MACE-MPA-0 (machine-learned potential) run on Ti2MoN3 (P-3m1, trigonal) finished: G_H = 103.4 GPa, Young's modulus (Voigt–Reuss–Hill average) = 273.2 GPa, C11 = 414.6 GPa, C12 = 184.4 GPa, C13 = 211.5 GPa, C33 = 279.6 GPa
DFT (PBEsol) run on wurtzite InN (P63mc) finished: frequency of the lowest Γ-point optical mode (negative values denote imaginary frequencies) = 83.68 1/cm
DFT (PBE) run on Fe5CoB6 (Amm2, orthorhombic), +2.4% biaxial strain in the (100) plane finished: net magnetic moment μ = 0.61 Bohr magnetons per atom
r2SCAN meta-GGA run on Al3GaAs4 (P-43m), +4.5% biaxial strain in the (111) plane, other dimensions held finished: hole eff. mass (directional harmonic avg.) = 0.178 m_e
PET-OMat-S+D3(BJ) (machine-learned potential) run on MgGeN2 (R-3m, rhombohedral), on the lattice of MgSnN2 finished: incompressibility = 77 GPa
WC run on Ti2TaVSi4 (Pmmm), +0.75% uniaxial strain along [010] finished: electronic density of states near the Fermi level (within about 0.2 eV) = 0.538 states/eV per atom
PBE+U run on Cu3CrF6 (I4/mmm, tetragonal) finished: highest spin moment of any atom = 3.020 μB
rSCAN run on thortveitite-type In2Ge2O7 (C2/m, monoclinic) finished: hole eff. mass (directional harmonic avg.) = 1.413 m_e
WC run on SrHfO3 (Imma) finished: calculated smallest direct gap = 4.032 eV; vs experimental value: SrHfO3 (Pnma): band gap = 6.1 eV (film, spectroscopic ellipsometry)
DFT (PBE) run on TaWS4, 2D sheet finished: electronic density of states near the Fermi level (within about 0.2 eV) = 0.385 states/eV per atom
DFT (PBEsol) run on InTe, 2D sheet finished: calculated E_g = 1.60 eV
DFT (PBEsol) run on La4Y2O9 (C2/m) finished: unit-cell edge length a = 13.57 Å, cell parameter along the b axis = 3.826 Å, c-axis lattice parameter = 8.891 Å, density = 6.475 g/cm³, average distance from each atom to its closest neighbor = 2.317 Å, conventional unit-cell parameter β = 102.8 degrees